Calculated properties

* InGa4P3As2 in R3m, +3% uniaxial strain along [0001]: PBE V/N 23.5 A^3/atom
* post-perovskite CaIrO3: r2SCAN V/N 11.4 A^3/atom; vs measured: volume 11.34 Å³/atom (298 K, diffraction)
* Nb3Al3C5 in P63/mmc: SevenNet-0 (machine-learned potential) V/N 11.6 A^3/atom
* Si2GeO6 in C222, orthorhombic, external pressure of 5 GPa: rigid-ion Morse (force field) V/N 14.4 A^3/atom
* Mo2S2SeTe in P3m1, -1% uniaxial strain along [0001]: PBE+D2 V/N 20.2 A^3/atom
* Ni4In in P-6m2, hexagonal: PET-OMat-S (machine-learned potential) V/N 13.1 A^3/atom
* NaAu5 in P6/mmm: SCAN V/N 20.3 A^3/atom
* Ge3Si2 in R3m, -1.6% biaxial strain in the (0001) plane: Tersoff (force field) V/N 21.0 A^3/atom